GGA-PBE predicts that TlBr (#187) has a density ρ of 4.44 g/cc, a decomposition energy (negative if stable) of 67 meV atom⁻¹ and a cohesive energy of 2.51 eV/atom. Experiment gives TlBr (Pm-3m) a density of 7.56 g/cm³ (300 K) and a cohesive energy of 2.4 eV per atom. vdW-DF3-opt2 predicts that KAgO (#67) has a cell volume per atom of 19.9 Å3/atom. As measured, KAgO (I-4m2) has a volume of 22.20 Å³/atom (diffraction). r²SCAN predicts that EuNiAl4 (#63) has a cell volume per atom of 17.7 Å3/atom. GGA-PBE predicts that Mg3Ta6O11 (P-3m1) has a density ρ of 9.17 g/cc, a decomposition energy (negative if stable) of 19 meV atom⁻¹ and a cohesive energy of 6.81 eV/atom. r²SCAN gives Cs2Ni3Sn5Bi2 (#191) a density ρ of 6.37 g/cc, a decomposition energy (negative if stable) of 47 meV atom⁻¹, a cohesive energy of 3.26 eV/atom and a N(E_F) of 0.57 per eV per atom. r²SCAN gives K3P7 (P31m) a density ρ of 1.72 g/cc, a decomposition energy (negative if stable) of 129 meV atom⁻¹ and a cohesive energy of 3.00 eV/atom. r²SCAN predicts that MgS2O7 (#63) has a formation energy per atom of -1.78 eV/atom. HSE06 gives Cs2Sm4O7 (#155) (remark: 4f levels left out) a calculated minimum direct band gap of 3.68 eV.